PW91 run on Pb4MgSe3Te2 (#160) (remark: doubtful: it includes the strain energy of another functional's geometry) finished: formation energy from the elements = -0.60 eV per atom
PET-OMat-S (machine-learned potential) run on MgCd4S4Se (#160) finished: formation energy from the elements = -0.79 eV per atom
PET-OMat-S (machine-learned potential) run on CoAg (P-6m2) finished: formation energy from the elements = 0.44 eV per atom
GGA-PBE run on ordered Ta0.5Nb0.5Mo (#12) (remark: doubtful: it includes the strain energy of another functional's geometry) finished: formation energy from the elements = -0.08 eV per atom
PET-OMAD-S+D3(BJ) (machine-learned potential) run on ordered HgS0.5Se0.5 (#115) finished: formation energy from the elements = -0.18 eV per atom
GGA-PBE run on CsSr2AsI2 (#187) (remark: doubtful: it includes the strain energy of another functional's geometry) finished: formation energy from the elements = -1.43 eV per atom
MACE-MPA-0 (machine-learned potential) run on V2STe2 (P3m1) finished: formation energy from the elements = -0.36 eV per atom
MACE-MPA-0 (machine-learned potential) run on BiInSb2Te6 (#160) (remark: doubtful: it includes the strain energy of another functional's geometry) finished: formation energy from the elements = -0.22 eV per atom
rSCAN run on FeNiZnSn (#99) (remark: doubtful: it includes the strain energy of another functional's geometry) finished: formation energy from the elements = 0.12 eV per atom
GGA-PBE run on In3O4Cl (#123) (remark: doubtful: it includes the strain energy of another functional's geometry) finished: formation energy from the elements = -1.16 eV per atom
GGA-PBE run on TmCr2B2 (#63) finished: formation energy from the elements = -0.12 eV per atom
GGA-PBE run on cubic NaTaO3 (Pm-3m) finished: formation energy from the elements = -2.65 eV per atom; vs expt.: NaTaO3 (orthorhombic perovskite, Pnma): formation enthalpy = -1378 kJ/mol (powder, 298 K, oxide melt solution calorimetry with thermochemical cycle)